Calculated properties

r²SCAN run on LaSnH (Cmcm), (111) surface finished: WF = 3.86 eV
DD-RSH-CAM with spin-orbit coupling run on In2(CN2)3 (R-3c) finished: computed minimum direct energy gap less the fundamental gap with the dielectric-dependent range-separated hybrid DD-RSH-CAM = 0.00 eV
HSE run on CaFe2O4-type SrY2O4 finished: computed smallest direct gap = 5.31 eV, computed band gap in the presence of spin-orbit coupling = 5.31 eV [experimental value: band gap 6.1 eV (vacuum-ultraviolet reflectance)]
r2SCAN+rVV10 run on anti-Ruddlesden-Popper Ca4Sb2O (I4/mmm), (001) surface finished: depth of the conduction band minimum below the vacuum level in semilocal DFT = 2.76 eV, ionisation energy I at the semilocal level = 3.99 eV
r²SCAN run on tetragonal Nb2CuSi2 (P4/mbm, tetragonal), (201) slab finished: WF = 4.60 eV
an estimate of Ce³⁺'s light (r2SCAN+U ΔSCF and a learned potential's force constants, scaled to measurement) run on tetragonal YPO4 finished: estimated Ce³⁺ 5d–4f photoluminescence (PL) energy = 3.82 eV
r²SCAN run on tetragonal NdRuGe (P4/nmm, tetragonal) finished: average volume per atom = 21.2 Å^3/atom
r²SCAN run on rhombohedral Sr4ZrO6 (R-3c, rhombohedral) finished: average volume per atom = 15.8 Å^3/atom
r2SCAN+rVV10 run on nickeline (NiAs) (P63/mmc) finished: density = 7.95 g/cm^3, energy above the convex hull of competing phases = 6 meV atom⁻¹, crystal binding energy relative to isolated atoms = 4.30 eV per atom, D(E_F) = 0.46 per eV per atom [experimental value: density 7.8 g/cm³ (nickeline, printed as specific gravity)]
r²SCAN run on SrCu2GeSe4 (Ama2) finished: average volume per atom = 23.9 Å^3/atom
r²SCAN run on HfTa2C2 (Immm), (103) surface finished: E_ad of F using r²SCAN = -2.032 eV
HSEsol run on rhombohedral LiTlZn14Ti16O48 (R3, rhombohedral) finished: formation energy per atom = -2.57 eV per atom
r²SCAN run on LiCd2InS4 (Cm), (11-2) surface finished: surface energy σ = 0.46 J m⁻²
GGA-PBEsol run on hexagonal Ta5Si3N (P63/mcm, hexagonal) finished: density = 13.07 g/cm^3, energy above the convex hull of competing phases = 18 meV atom⁻¹, D(E_F) = 0.35 per eV per atom
r²SCAN run on orthorhombic Sc2ZrCo (Cmcm, orthorhombic) finished: computed bandgap energy = 0.00 eV
r2SCAN+rVV10 run on ZnSb2F8 (C2/m), (201) surface finished: surface energy σ = 0.39 J m⁻²